{"compound": "monoclinic ordered W₀.₅Mo₀.₅Te₂", "space_group": "C2/m", "system": "ε = +1.6% along [001], all other strain components zero", "method": "rev-vdW-DF2", "mean distance to the nearest neighbour [Å]": 2.737, "shortest distance from Mo to its first shell of neighbours [Å]": 2.734, "longest distance from Mo to its first shell of neighbours [Å]": 2.747}
{"compound": "CoF2", "space_group": "P42/mnm", "system": "+6.75% shear strain between [100] and [001]", "method": "MACE-MPA-0 (machine-learned potential)", "energy relative to the unstrained cell [meV/atom]": 4.963, "shear stress [GPa]": 1.941}
{"compound": "GeSe", "system": "sheet, +0.75% biaxial strain in its plane", "method": "r²SCAN+rVV10", "ionization potential [eV]": 4.77}
{"compound": "rhombohedral Cd₄SSnTe₄", "space_group": "R3m", "method": "DFT (LDA)", "density of states within about 0.2 eV of the Fermi level [states/eV per atom]": 0.242}
{"compound": "trigonal ordered MgS₀.₅Se₀.₅", "space_group": "P3m1", "method": "HSE06@PBE", "computed smallest direct gap [eV]": 3.756}
{"compound": "hexagonal MoReSe₄", "space_group": "P6̄m2", "method": "DFT (r2SCAN)", "remark": "doubtful: it includes the strain energy of another functional's geometry", "energy of formation [eV per atom]": -0.42}
{"compound": "monoclinic ordered Ge₀.₂₅Si₀.₇₅O₂", "space_group": "C2/m", "system": "+1% (001) biaxial strain, out-of-plane dimension fixed", "method": "DFT-PBE", "computed smallest direct gap [eV]": 3.443}
{"compound": "wurtzite Si₀.₅Ge₀.₅", "system": "uniaxially strained by -2% along [11̄00]", "observed": "Si0.5Ge0.5 (diamond-type random alloy, Fd-3m): highest zone-centre phonon 490 cm⁻¹ (film, 300 K, Raman scattering)", "method": "GFN1-xTB (tight binding)", "remark": "without LO-TO splitting", "top optical phonon [cm⁻¹]": 343}
{"compound": "tetragonal Cl₆KNa₂Sb", "space_group": "P4/m", "method": "PBE+D3(BJ)", "hole mass (harmonic mean over directions) [m_e]": 0.488}
{"compound": "rhombohedral BaO₃Ti", "system": "biaxially strained by +3% in the (0001) plane", "observed": "unstrained BaO3Ti (tetragonal, P4mm): band gap 3.2 eV (approximate)", "method": "GW (G0W0@PBE)", "computed band gap [eV]": 4.17}
{"compound": "rhombohedral As₄CHf₅", "space_group": "R3̄m", "method": "DFT-PBEsol", "density of states within about 0.2 eV of the Fermi level [states/eV per atom]": 0.375}
{"compound": "cubic N₄Sn₃", "space_group": "I4̄3d", "method": "SCAN", "volume [Å³ per atom]": 14.9}
{"compound": "HfMoS₄", "system": "sheet", "method": "hybrid DFT (HSE06)", "computed band gap [eV]": 0.00}
{"compound": "wurtzite AsGa", "space_group": "P6₃mc", "observed": "AsGa (P63mc): highest zone-centre phonon 267 cm⁻¹ (nanostructure, Raman scattering at room temperature)", "method": "DFT-PBEsol", "remark": "without LO-TO splitting", "top optical phonon [cm⁻¹]": 264}
{"compound": "hexagonal Co₂Ga₉K", "space_group": "P6/mmm", "method": "MACE-MPA-0 (machine-learned potential)", "remark": "without LO-TO splitting", "top optical phonon [cm⁻¹]": 301}
{"compound": "trigonal AgPtSn₂", "space_group": "P3̄m1", "method": "PET-OMat-S (machine-learned potential)", "volume [Å³ per atom]": 22.7}
{"compound": "Pb5SSeTe3", "space_group": "I4mm", "system": "+0.8% uniaxial strain along [001]", "method": "DFT (LDA)", "volume [Å³ per atom]": 29.9}
{"compound": "monoclinic GePd₃SnZn₃", "space_group": "Pm", "method": "DFT-PBE", "density of states within about 0.2 eV of the Fermi level [states/eV per atom]": 0.285}
{"compound": "tetragonal HfO₄Ta", "space_group": "I4₁/a", "method": "DFT-PBE", "density [g/cm³]": 10.49, "mean distance to the nearest neighbour [Å]": 2.009, "lattice constant a [Å]": 5.091, "lattice constant c [Å]": 10.35, "shortest distance from Ta to another atom [Å]": 1.986}
{"compound": "monoclinic ordered Ga₀.₂₅Al₀.₇₅N", "space_group": "Pm", "system": "biaxially strained by +2% in the (010) plane", "method": "PBE+D4", "mean electron mass [electron masses]": 0.26}
{"compound": "rhombohedral ordered Ge₀.₂Si₀.₈C", "space_group": "R3m", "method": "LAK", "remark": "doubtful: it includes the strain energy of another functional's geometry", "energy of formation [eV per atom]": -0.16}
{"compound": "rock-salt ZrN", "space_group": "Fm-3m", "observed": "volume 11.99 Å³/atom (diffraction)", "method": "LAK", "volume [Å³ per atom]": 12.4}
{"compound": "rhombohedral O₃Sc₂", "space_group": "R3m", "system": "ε = +1% along [11̄00], all other strain components zero", "method": "PET-OMat-S+D3(BJ) (machine-learned potential)", "energy relative to the unstrained cell [meV/atom]": 0.980, "uniaxial stress, positive in tension [GPa]": 2.523}
{"compound": "orthorhombic ordered AgCl₀.₅Br₀.₅", "space_group": "Imma", "system": "biaxially strained by +1.2% in the (001) plane", "method": "GFN1-xTB (tight binding)", "energy relative to the unstrained cell [meV/atom]": 0.913, "mean in-plane stress, positive in tension [GPa]": 0.526}